First-principles data

Calculations on BaMn₂HfO₆ [R3, #146] with PET-OMat-S (machine-learned potential) yield a c44 of 39.89 GPa, a ν (Hill average) of 0.290, a speed of sound (longitudinal, polycrystalline) of 5.218 km s⁻¹, a v_t (polycrystal) of 2.840 km s⁻¹ and a θ_D from the mean sound velocity of 401.6 K.
With SevenNet-l3i5 (machine-learned potential), we obtain for Al2InGaO6 [P-3m1] a c44 of 109.9 GPa, a ν (Hill average) of 0.304, a speed of sound (longitudinal, polycrystalline) of 7.627 km s⁻¹, a v_t (polycrystal) of 4.048 km s⁻¹ and a θ_D from the mean sound velocity of 613.7 K.
With CHGNet 0.3.0 (machine-learned potential), we obtain for ScLaBiRuO₆ [R3, #146] a c44 of 34.35 GPa, a ν (Hill average) of 0.384, a speed of sound (longitudinal, polycrystalline) of 4.515 km s⁻¹, a v_t (polycrystal) of 1.960 km s⁻¹ and a θ_D from the mean sound velocity of 278.2 K.
With PET-OMat-S (machine-learned potential), we obtain for Co₅AgNi₄ [P3m1, #156] a c44 of 55.00 GPa, a ν (Hill average) of 0.319, a speed of sound (longitudinal, polycrystalline) of 5.506 km s⁻¹, a v_t (polycrystal) of 2.842 km s⁻¹ and a θ_D from the mean sound velocity of 418.8 K.
Calculations on CaPb₂PSb [P3m1, #156] with PET-MAD-S 1.6 (machine-learned potential) yield a c44 of 3.31 GPa.
With MACE-MPA-0 (machine-learned potential), we obtain for In₂AlP₂As [P3m1, #156] a c44 of 23.82 GPa.
With PET-OMat-S (machine-learned potential), we obtain for Zr₂AgNi [P4/mmm, #123] a c44 of 39.69 GPa, a ν (Hill average) of 0.406, a speed of sound (longitudinal, polycrystalline) of 4.188 km s⁻¹, a v_t (polycrystal) of 1.668 km s⁻¹ and a θ_D from the mean sound velocity of 213.9 K.
With SevenNet-l3i5 (machine-learned potential), we obtain for Cu₂GeO₄ [I4̄2m, #121] (remark: doubtful: it relaxed to a cell whose proportions differ from the given one's by over 8%) a c44 of 24.16 GPa, a ν (Hill average) of 0.350, a speed of sound (longitudinal, polycrystalline) of 4.894 km s⁻¹, a v_t (polycrystal) of 2.351 km s⁻¹ and a θ_D from the mean sound velocity of 339.4 K.
Calculations on Ti₂TaNi₂Al₁₁ [P4mm, #99] with PET-OMat-S (machine-learned potential) yield a c44 of 67.28 GPa.
With MACE-MPA-0 (machine-learned potential), we obtain for Ag₃Cu₃Al₂ [R3̄m, #166] a c44 of 21.34 GPa.
Calculations on SrNdV₂O₅ [P4/mmm, #123] with PET-OMat-S (machine-learned potential) yield a c44 of 47.27 GPa, a ν (Hill average) of 0.327, a speed of sound (longitudinal, polycrystalline) of 5.993 km s⁻¹, a v_t (polycrystal) of 3.037 km s⁻¹ and a θ_D from the mean sound velocity of 427.6 K.
Calculations on Fe₁₃Mn₃ [P4/mmm, #123] with MEAM (force field) yield a c44 of 114.9 GPa, a ν (Hill average) of 0.287, a speed of sound (longitudinal, polycrystalline) of 5.932 km s⁻¹, a v_t (polycrystal) of 3.244 km s⁻¹ and a θ_D from the mean sound velocity of 472.8 K.
Calculations on Be₃MgS₂Te₂ [R3m, #160] with MACE-MPA-0 (machine-learned potential) yield a c44 of 27.22 GPa.
With DFT (r2SCAN), we obtain for L12 Ni₃Pt [Pm3̄m, #221] a c44 of 109.8 GPa, a maximum local spin moment of 0.826 μ_B, a ν (Hill average) of 0.319, a speed of sound (longitudinal, polycrystalline) of 5.203 km s⁻¹, a v_t (polycrystal) of 2.684 km s⁻¹ and a θ_D from the mean sound velocity of 391.9 K.
With PET-OMAD-S (machine-learned potential), we obtain for KSrBr₃ [P4/mbm, #127] (at the lattice parameters of KSrCl₃) a c44 of 4.58 GPa and a ν (Hill average) of 0.406.
With DFT (LDA), we obtain for Ga3As2Sb [I-4m2] (on the lattice of Al3As2Sb) a c44 of 49.54 GPa, a ν (Hill average) of 0.239, a speed of sound (longitudinal, polycrystalline) of 4.596 km s⁻¹, a v_t (polycrystal) of 2.692 km s⁻¹ and a θ_D from the mean sound velocity of 307.0 K.
With CHGNet 0.3.0 (machine-learned potential), we obtain for tungsten phosphide (WP) [P6̄m2, #187] a c44 of 35.13 GPa, a ν (Hill average) of 0.419, a speed of sound (longitudinal, polycrystalline) of 4.411 km s⁻¹, a v_t (polycrystal) of 1.644 km s⁻¹ and a θ_D from the mean sound velocity of 228.1 K. As measured, WP (Pnma) has a Debye temperature of 472 K (single crystal, calorimetric, low-temperature specific heat).
Calculations on Al₃P₂As [P3m1, #156] with MACE-MPA-0+D3(BJ) (machine-learned potential) yield a c44 of 35.44 GPa, a ν (Hill average) of 0.320, a Vickers hardness (empirical model) of 6.066 GPa, a speed of sound (longitudinal, polycrystalline) of 7.256 km s⁻¹, a v_t (polycrystal) of 3.735 km s⁻¹ and a θ_D from the mean sound velocity of 451.8 K.
With PET-OMat-S (machine-learned potential), we obtain for wurtzite cadmium sulfide [P6₃mc, #186] a c44 of 15.57 GPa, a ν (Hill average) of 0.352, a speed of sound (longitudinal, polycrystalline) of 4.080 km s⁻¹, a v_t (polycrystal) of 1.951 km s⁻¹ and a θ_D from the mean sound velocity of 220.0 K. In experiments on it, the C44 is 14.87 GPa (hexagonal, single crystal, 298 K), the Poisson's ratio is 0.38 (hexagonal, polycrystal, 293 K), the longitudinal speed of sound is 4.47 km/s, the transverse speed of sound is 1.84 km/s (wurtzite) and the Debye temperature is 215 K (from elastic constants, low-temperature limit, T = 0).
Calculations on Ge2S3Se [P3m1] with MACE-MPA-0+D3(BJ) (machine-learned potential) yield a c44 of 9.23 GPa and a ν (Hill average) of 0.296.
Calculations on PbGe2 [P-3m1] with PET-OMAD-S (machine-learned potential) yield a c44 of 17.90 GPa, a ν (Hill average) of 0.308, a speed of sound (longitudinal, polycrystalline) of 3.265 km s⁻¹, a v_t (polycrystal) of 1.718 km s⁻¹ and a θ_D from the mean sound velocity of 187.1 K.
With PET-MAD-S 1.6 (machine-learned potential), we obtain for InAlB2P4 [R3m] a c44 of 43.20 GPa, a ν (Hill average) of 0.266, a Vickers hardness (empirical model) of 8.167 GPa, a speed of sound (longitudinal, polycrystalline) of 6.946 km s⁻¹, a v_t (polycrystal) of 3.922 km s⁻¹ and a θ_D from the mean sound velocity of 505.5 K.
Calculations on CaMoTe₂Cl [I4̄m2, #119] with PET-OMat-S (machine-learned potential) (remark: doubtful: it relaxed to a cell whose proportions differ from the given one's by over 8%) yield a c44 of 4.65 GPa, a ν (Hill average) of 0.373, a speed of sound (longitudinal, polycrystalline) of 2.892 km s⁻¹, a v_t (polycrystal) of 1.301 km s⁻¹ and a θ_D from the mean sound velocity of 138.3 K.
With DFT (LDA), we obtain for Sn3Ge3Si2 [P3m1] (remark: doubtful) a c44 of 33.27 GPa, a ν (Hill average) of 0.247, a Vickers hardness (empirical model) of 5.470 GPa, a speed of sound (longitudinal, polycrystalline) of 4.548 km s⁻¹, a v_t (polycrystal) of 2.637 km s⁻¹ and a θ_D from the mean sound velocity of 297.5 K.